First-principles data

According to DFT (PBEsol), Ag3PS4 [Pmn21] has a volume of 20.6 Å³/atom. Experiment gives it a volume of 21.32 Å³/atom (diffraction).